ordered Hf0.5Zr0.5N (space group P-3m1, No. 164), bismuth replacing zirconium (Bi_Zr), 1 out of 8 / PET-OMat-S (machine-learned potential) / substitution energy: 6.46 eV
Ga6PAs5 (space group P3m1, No. 156) / vdW-DF-cx (remark: doubtful: it includes the strain energy of another functional's geometry) / formation energy per atom: -0.31 eV per atom
Fe2CoPd (space group Pmma, No. 51) / PET-OMat-S (machine-learned potential) / volume per atom: 12.7 A^3/atom
VWN2 (space group Imm2), (100) surface, 5.6 Å film / DFT-r2SCAN / density of states within about 0.2 eV of the Fermi energy: 0.657 states/eV per atom
BeCo2Si (space group Fm-3m, No. 225), (110) face, film thickness 5.6 Å / DFT-PBEsol / mean nearest-neighbour (NN) spacing: 2.271 Å / film thickness t from the outermost nuclear positions: 3.892 Å / smallest interatomic separation: 2.245 Å
Co4Al3Fe (space group Im-3m, No. 229) / DFT (LDA) / density of states within about 0.4 eV of the Fermi energy: 0.636 states/eV per atom / spin polarisation near the Fermi level: 0.01 % / maximum atom-resolved spin moment: 2.613 μ_B
MgCdTe2 (space group I-42d), (110) surface, 9.1 Å film / PBE0@PBE / ionization potential: 6.43 eV
Ta2NbN3 (space group Pmm2, No. 25), neutral tantalum-site vacancy (V_Ta) (site 3 of 3), periodic cell with 24 atoms / DFT-PBEsol / mean outward relaxation of the nearest neighbours around the defect: 0.069 Å / displacement d_max of the most displaced host atom: 0.123 Å
CuPt-ordered InAs0.5Sb0.5, (11-20) face, film thickness 4.5 Å / DFT-r2SCAN / electron affinity χ: 3.58 eV
Si3Ge2Sn (space group Imm2), (010) surface, 8.1 Å film, hydrogen-capped / HSE06@PBE / electron affinity χ: 3.23 eV
monoclinic CoGe (space group C2/m, No. 12), (110) face, film thickness 10.7 Å / DFT-PBE / surface energy per unit area: 1.50 J/m2
BiSb3Te6 (space group Cm, No. 8) / PET-OMAD-S (machine-learned potential) (remark: doubtful: it includes the strain energy of another functional's geometry) / formation energy per atom: -0.09 eV per atom
ZrRu2 (space group P63/mmc) / DFT-PBEsol / volume per atom: 16.0 A^3/atom; vs measured: volume 16.23 Å³/atom (diffraction)
Sr2ZnMoO6 (space group I4/m), V substituting for Mo, 1 in 4 / DFT-r2SCAN / substitution energy: 0.99 eV
TiNbC2 (space group P4/mmm), (110) surface, 11.0 Å film / WC / work function Φ: 3.83 eV
TiHfCN (space group R3m), (11-20) surface, 6.3 Å film / DFT-r2SCAN / work function Φ: 3.28 eV